{"compound": "AlGa5P5Sb", "space_group": "Pmm2, orthorhombic", "system": "N_P defect (site 2 of 5), substituted fraction x = 1/20", "method": "r²SCAN", "lattice constant a [Å]": 3.908, "lattice constant b [Å]": 3.914, "lattice constant c [Å]": 16.58, "mean distance from the doped site to its 4 nearest neighbours [Å]": 2.065, "change in volume per atom [%]": -2.198}
{"compound": "ZrHf2SiC4", "space_group": "P3m1, trigonal", "method": "HSE06", "lattice constant a [Å]": 3.507, "lattice constant c [Å]": 10.95, "density [g/cm³]": 7.464, "mean distance to the nearest neighbour [Å]": 2.052, "shortest distance between two atoms [Å]": 1.824}
{"compound": "MnZnCa3O6", "space_group": "R-3c, rhombohedral", "method": "r²SCAN", "remark": "not the ground state", "lattice constant a [Å]": 9.108, "lattice constant c [Å]": 10.58, "expt.": "a = 9.133, c = 10.623 Å (25 K, neutron powder diffraction)"}
{"compound": "AgAuPd6", "space_group": "P4/mmm, tetragonal", "system": "Pt_Pd defect (next to 4 Ag and 8 Pd), substituted fraction x = 1/24", "method": "r²SCAN", "lattice constant a [Å]": 3.958, "lattice constant c [Å]": 7.908, "mean distance from the doped site to its 12 nearest neighbours [Å]": 2.794, "change in volume per atom [%]": 0.023}
{"compound": "Ga4N2PAs", "space_group": "Pm, monoclinic", "system": "Mg_Ga defect (site 1 of 4), substituted fraction x = 1/16", "method": "r²SCAN", "lattice constant a [Å]": 6.000, "lattice constant b [Å]": 3.516, "lattice constant c [Å]": 6.102, "mean distance from the doped site to its nearest neighbour [Å]": 1.984, "change in volume per atom [%]": -0.270}
{"compound": "W6SrS8", "space_group": "R-3, rhombohedral", "method": "r²SCAN", "remark": "doubtful: the cell's symmetry or starting geometry may have kept it from a lower structure", "lattice constant a [Å]": 9.299, "lattice constant c [Å]": 11.60}
{"compound": "TiCr2", "space_group": "Fd-3m", "system": "Fe substituting for Ti, 1 in 8", "method": "r²SCAN", "lattice constant a [Å]": 6.784, "mean distance from the doped site to its 16 nearest neighbours [Å]": 2.833, "change in volume per atom [%]": -1.106}
{"compound": "La2O3 (lanthanum oxide)", "space_group": "R-3c, rhombohedral", "method": "r²SCAN", "lattice constant a [Å]": 6.244, "lattice constant c [Å]": 15.61, "density [g/cm³]": 6.159, "mean distance to the nearest neighbour [Å]": 2.398, "mean distance from La to its 6 nearest neighbours [Å]": 2.451, "expt.": "La2O3 (P-3m1): density 6500 kg/m³, or 6.5 g/cm³"}
{"compound": "Sn5Ge3Si4", "space_group": "P3m1", "system": "Al substituting for Ge (site 1 of 3), 1 in 9", "method": "r²SCAN", "lattice constant a [Å]": 4.180, "lattice constant c [Å]": 21.08, "mean distance from the doped site to its 4 nearest neighbours [Å]": 2.571, "change in volume per atom [%]": 0.047}
{"compound": "MoNbTaP3", "space_group": "Amm2, orthorhombic", "method": "r²SCAN", "lattice constant a [Å]": 3.267, "lattice constant b [Å]": 3.290, "lattice constant c [Å]": 17.18}
{"compound": "AlRuTi6C4", "space_group": "P-6m2, hexagonal", "system": "Si_Al defect, substituted fraction x = 1/4", "method": "r²SCAN", "lattice constant a [Å]": 3.047, "lattice constant c [Å]": 18.10, "mean distance from the doped site to its 12 nearest neighbours [Å]": 2.936, "change in volume per atom [%]": -0.724}
{"compound": "Co2Ag3Cu", "space_group": "P3m1", "method": "PBEsol", "lattice constant a [Å]": 2.689, "lattice constant c [Å]": 13.33, "density [g/cm³]": 10.05, "mean distance to the nearest neighbour [Å]": 2.619, "shortest distance between two atoms [Å]": 2.478}
{"compound": "TiZrHf2Te8", "space_group": "C2/m, monoclinic", "method": "r2SCAN+D3(BJ)", "lattice constant a [Å]": 15.09, "lattice constant b [Å]": 3.922, "lattice constant c [Å]": 13.59, "density [g/cm³]": 7.018, "mean distance to the nearest neighbour [Å]": 2.840, "β of the conventional cell [°]": 116.9}
{"compound": "Na2PbMnBr6", "space_group": "R3", "method": "HSE06", "lattice constant a [Å]": 7.352, "lattice constant c [Å]": 19.78}
{"compound": "Cu2Ag", "space_group": "P-3m1, trigonal", "method": "r²SCAN", "lattice constant a [Å]": 2.712, "lattice constant c [Å]": 6.414, "density [g/cm³]": 9.552, "mean distance to the nearest neighbour [Å]": 2.566, "shortest distance between two atoms [Å]": 2.493}
{"compound": "Co7Hf4Ge6", "space_group": "Im-3m, cubic", "system": "Nb_Co defect (6-fold site), substituted fraction x = 1/14", "method": "r²SCAN", "lattice constant a [Å]": 7.839, "mean distance from the doped site to its 6 nearest neighbours [Å]": 2.587, "change in volume per atom [%]": 2.334}
{"compound": "Hf2InCuO6", "space_group": "R3, rhombohedral", "method": "r2SCAN+D3(BJ)", "lattice constant a [Å]": 5.409, "lattice constant c [Å]": 14.61}
{"compound": "Zn2Cd4S5Te", "space_group": "P1, triclinic", "method": "r²SCAN", "lattice constant a [Å]": 4.090, "lattice constant b [Å]": 6.770, "lattice constant c [Å]": 10.90}
{"compound": "fergusonite LaNbO4", "space_group": "C2/c", "system": "P substituting for O (site 2 of 2), 1 in 16", "method": "PBEsol", "lattice constant a [Å]": 7.476, "lattice constant b [Å]": 11.87, "lattice constant c [Å]": 5.253, "mean distance from the doped site to its nearest neighbour [Å]": 2.390, "change in volume per atom [%]": 4.624}
{"compound": "Cd8Se7Te", "space_group": "Pm", "method": "HSE06", "lattice constant a [Å]": 7.151, "lattice constant b [Å]": 8.770, "lattice constant c [Å]": 7.589}
{"compound": "Hf7TaC6N2", "space_group": "Cm", "method": "r²SCAN", "lattice constant a [Å]": 5.622, "lattice constant b [Å]": 3.246, "lattice constant c [Å]": 21.28}
{"compound": "InGa3Sb4", "space_group": "R3m", "method": "PBEsol", "lattice constant a [Å]": 4.395, "lattice constant c [Å]": 86.20}
{"compound": "La2Zr2O7 (lanthanum zirconate)", "space_group": "Fd-3m, cubic", "system": "Ti_La defect, substituted fraction x = 1/8", "method": "HSE06", "lattice constant a [Å]": 10.74, "change in volume per atom [%]": -1.242}
{"compound": "CuZrSiP", "space_group": "P4/nmm, tetragonal", "method": "r²SCAN", "lattice constant a [Å]": 3.577, "lattice constant c [Å]": 9.512, "density [g/cm³]": 5.834, "mean distance to the nearest neighbour [Å]": 2.513, "shortest distance between two atoms [Å]": 2.406, "expt.": "a = 3.567, c = 9.447 Å"}
{"compound": "alpha-bismuth selenide", "system": "S_Se defect (6-fold site), substituted fraction x = 1/21", "method": "r2SCAN+D3(BJ)", "lattice constant a [Å]": 4.136, "lattice constant c [Å]": 29.23, "mean distance from the doped site to its 6 nearest neighbours [Å]": 3.020, "change in volume per atom [%]": -0.558}
{"compound": "Ga4Al4TeSe7", "space_group": "P3m1", "system": "Hg substituting for Ga (site 2 of 4), 1 in 16", "method": "r2SCAN+D3(BJ)", "lattice constant a [Å]": 3.803, "lattice constant c [Å]": 32.35, "mean distance from the doped site to its 4 nearest neighbours [Å]": 2.624, "change in volume per atom [%]": -0.365}
{"compound": "SnRh2Cr", "space_group": "P4/mmm, tetragonal", "system": "vanadium atom occupying a Cr lattice site, substituted fraction x = 1/8", "method": "r²SCAN", "lattice constant a [Å]": 4.162, "lattice constant c [Å]": 3.542, "mean distance from the doped site to its 12 nearest neighbours [Å]": 2.788, "change in volume per atom [%]": 0.064}
{"compound": "kesterite-type CZTSe", "method": "r²SCAN", "lattice constant a [Å]": 5.703, "lattice constant c [Å]": 11.37, "expt.": "a = 5.68 Å (kesterite)"}
{"compound": "Ag3BrI2", "space_group": "Imm2, orthorhombic", "method": "r²SCAN", "lattice constant a [Å]": 4.596, "lattice constant b [Å]": 13.77, "lattice constant c [Å]": 6.406, "density [g/cm³]": 5.386, "mean distance to the nearest neighbour [Å]": 2.764, "shortest distance between two atoms [Å]": 2.730}
{"compound": "Co4Pd3", "space_group": "P3m1", "system": "Cd substituting for Pd (site 1 of 6), 16.7% Cd", "method": "r²SCAN", "lattice constant a [Å]": 2.670, "lattice constant c [Å]": 29.75, "mean distance from the doped site to its 12 nearest neighbours [Å]": 2.750, "change in volume per atom [%]": 2.501}
{"compound": "AuCuSn2", "space_group": "P3m1", "system": "In substituting for Sn (site 4 of 8), 1 in 24", "method": "r²SCAN", "lattice constant a [Å]": 4.251, "lattice constant c [Å]": 21.12, "mean distance from the doped site to its 6 nearest neighbours [Å]": 2.796, "change in volume per atom [%]": -0.139}
{"compound": "chalcopyrite magnesium germanium phosphide", "system": "Mn_Mg defect, substituted fraction x = 1/8", "method": "r²SCAN", "lattice constant a [Å]": 5.738, "lattice constant c [Å]": 10.62, "mean distance from the doped site to its 4 nearest neighbours [Å]": 2.472, "change in volume per atom [%]": -0.604}